Simulation summary

* Ni3Ga3Al (R3m): r²SCAN formation energy from the elements -0.45 eV atom⁻¹
* GaAl3N4 (Pmn21): HSE theoretical bandgap energy 4.96 eV; vs expt.: GaAl3N4 (alloy, P63mc): band gap = 5.2 eV (film, doped, 295 K, photoluminescence)
* K2MgNiSi2O7 (P312): r²SCAN+U (remark: the magnetic order is undecided) magnetic moment 0.15 μB/atom
* Ag3Cu3P2S8 (P1): the study of doping limits (r²SCAN, against HSE06's band edges) CBM energy minus n-type Fermi-level pinning energy 1.38 eV, Fermi-level limit for hole doping, measured upward from the top of the valence band -0.72 eV
* Tl2CaCdF6 (P4/mmm): HSE theoretical bandgap energy 4.07 eV
* LiCr4N5 (R-3m), (10-110) surface plane: RPBE RPBE adsorption energy of H -0.37 eV, RPBE adsorption energy of Cl -0.78 eV, hydrogen adsorption energy minus chlorine adsorption energy calculated with the RPBE functional 0.42 eV
* OsBeSi (Fdd2), (100) surface plane: r²SCAN specific surface energy 2.50 J m-2
* TiFeSb (F-43m), compare: mixture: LDA against the same mixture relaxed again formation energy with respect to competing phases (LDA) -61 meV per atom
* Hg8Cd15SnSe8S16 (P1): r²SCAN+rVV10 ρ_calc 5.97 g/cm3, energy relative to competing phases 47 meV per atom, energy of cohesion 2.64 eV atom⁻¹
* MgNiPt4Zn4 (P2_1/m): r²SCAN shear elastic modulus 68 GPa, modulus of elasticity in tension 180 GPa
* Mg15NiO16 (P42/mmc): r²SCAN0 V/N 9.3 Å3/atom
* Rh2InGe2 (P-3m1): GGA-PBEsol magnetic moment 0.00 μB/atom